| compound | space group | system | functional | remark | result | experiment |
|---|---|---|---|---|---|---|
| ScCu8Sn3 | P3m1 | neutral missing Cu atom (v_{Cu}) (site 3 of 4), 36-atom supercell, elemental reference states | r²SCAN | - | formation energy 0.7 eV | - |
| V5P3 | P63/mcm | neutral missing vanadium atom (Va_{V}) (15-fold site), supercell of 32 atoms | r²SCAN | doubtful: the result may have an error that comes from the set-up or the analysis | mean outward shift of the defect site's first shell of neighbours -0.006 Å | - |
| BaMoO3 | P63/mmc | neutral native Mo interstitial (Mo_{i}), 40-atom supercell, elemental reference states | HSE | doubtful: it includes the strain energy of another functional's geometry | formation energy 5.4 eV | - |
| LiBaSb | P4/nmm | - | HSE | - | volume 31 Å³/atom | LiBaSb (P63/mmc): volume = 31.22 Å³/atom (293 K, diffraction) |
| PdNi4Cu4 | I4/mmm | (110)-oriented surface, 10.7-Å-thick slab | HSE | - | density of states within about 0.2 eV of the Fermi level 0.228 states/eV per atom; spin polarisation near the Fermi level -7.25 %; largest spin moment on one atom 1.033 μB | - |
| ZrAuGa | F-43m | - | DD-r²SCANH | - | theoretical band gap 1.0 eV | - |
| Sr5N2Se2 | C2/m | (110)-oriented surface, 9.2-Å-thick slab | HSE | - | theoretical smallest direct gap 1.602 eV | - |
| Mg2Y3CrS8 | R-3m | neutral H interstitial, 28-atom cell | r²SCAN+rVV10 | - | net spin moment of the cell 7 μB; largest spin moment on one atom 3.313 μB | - |
| ZrTaN3 | Pnma | (100)-oriented surface, 11.4-Å-thick slab | LDA | - | ionization potential 5.6 eV | - |
| ZrPd3 | I4/mmm | (100) surface, 7.9 Å film | GGA-PBEsol | - | density of states within about 0.2 eV of the Fermi level 0.471 states/eV per atom | - |
| Pt2Te3 | R-3m | Sn substituting for Pt (next to 6 Te), 1 in 16 | N12 | doubtful: it includes the strain energy of another functional's geometry | substitution energy 1.1 eV | - |
| ScRhNiSi3 | C2/m | substitutional Ga impurity at the Si site (Ga_{Si}) (3-fold site), substitution level 1/24 | r²SCAN+rVV10 | - | density of states within about 0.4 eV of the Fermi level 0.348 states/eV per atom | - |
| Pt5Cu3 | R-3m | neutral missing Pt atom (v_{Pt}) (site 1 of 3), supercell of 32 atoms | r²SCAN | - | mean outward shift of the defect site's first shell of neighbours -0.046 Å; largest shift of a host atom 0.058 Å | - |
| Zr3Pd4P4 | Immm | substitutional Te impurity at the P site (Te_{P}) (8-fold site), substitution level 1/12 | r²SCAN | - | lattice constant a 3.657 Å; lattice constant b 7.585 Å; lattice constant c 13.03 Å; mean distance from the doped site to its 2 nearest neighbours 2.614 Å; change in volume per atom 2.606 % | - |
| Hf3Si2 | - | (101) film, about 8 Å thick | vdW-DF3-opt2 | - | work function 4.0 eV | - |
| chalcopyrite CdSnP2 | - | substitutional Co impurity at the Sn site (Co_{Sn}), substitution level 1/8 | GGA-PBEsol | - | net spin moment of the cell 0.935 μB; largest spin moment on one atom 0.514 μB | - |
| WMo3Se4Te4 | Cm | isolated sheet, 3-layer slab | r²SCAN+D3(BJ) | doubtful | ionization potential 5.6 eV | - |
| Ba3Al2Ge2 | Immm | (100)-oriented surface, 8.6-Å-thick slab | r²SCAN | - | surface energy 0.8 J/m2 | - |
| Sn4Si4C5Ge3 | P1 | substitutional Fe impurity at the Si site (Fe_{Si}) (site 2 of 4), substitution level 1/8 | GGA-PBEsol | - | substitution energy 0.7 eV | - |
| ZrPtSe4 | C2/m | substitutional I impurity at the Se site (I_{Se}) (next to 3 Pt), substitution level 1/24 | r²SCAN+D3(BJ) | - | lattice constant a 13.86 Å; lattice constant b 3.756 Å; lattice constant c 12.51 Å; mean distance from the doped site to its 3 nearest neighbours 2.816 Å; change in volume per atom 0.366 % | - |
| TiS2I2 | - | substitutional vanadium impurity at the Ti site in a sheet, substitution level 1/8 | GGA-PBEsol | - | ionization potential 5.6 eV | - |
| Sr2PbO4-type Cd2SnO4 | - | substitutional Cr impurity at the Sn site (Cr_{Sn}), substitution level 1/4 | DD-r²SCANH | - | net spin moment of the cell 2 μB | - |
| K5H3F2 | C2/m | (010)-oriented surface, 3.8-Å-thick slab | HSE | - | theoretical smallest direct gap 3.465 eV | - |
| SnZnS2 | P63mc | isolated sheet, 4-layer slab | r²SCAN+rVV10 | - | mean distance to the nearest neighbour 2.426 Å; height between the outermost atoms 27.23 Å; mean spacing of the layers 7.567 Å | - |
| Mg8La | I4/mmm | (110)-oriented surface, 13.6-Å-thick slab | r²SCAN+SOC | - | work function 3.4 eV | - |
| Y3Zr2N4 | P-3m1 | - | LDA | - | density of states within about 0.4 eV of the Fermi level 0.402 states/eV per atom | - |
| orthorhombic AgInSe2 | - | (100)-oriented surface, 11.0-Å-thick slab | HISS | - | ionization potential 6.4 eV | - |
| Mn2FePdNi2 | P4mm | - | r²SCAN | - | density of states within about 0.4 eV of the Fermi level 0.499 states/eV per atom; spin polarisation near the Fermi level -46.05 %; largest spin moment on one atom 3.973 μB | - |
| GaVO4 | Cmcm | (110) surface, 4.6 Å film | r²SCAN+rVV10 | - | electron affinity 6.1 eV | - |
| Ta3Si | P1 | substitutional Sc impurity at the Ta site (Sc_{Ta}) (4-fold site), substitution level 1/24 | HSE | - | density of states within about 0.4 eV of the Fermi level 0.481 states/eV per atom | - |
| PtPd8Zn2 | C2/m | (100) surface, 20.1 Å film | r²SCAN | - | surface energy 1.8 J/m2 | - |
| Ti2NbMo3 | Amm2 | (010)-oriented surface, 8.7-Å-thick slab | GGA-PBEsol | - | surface energy 2.6 J/m2 | - |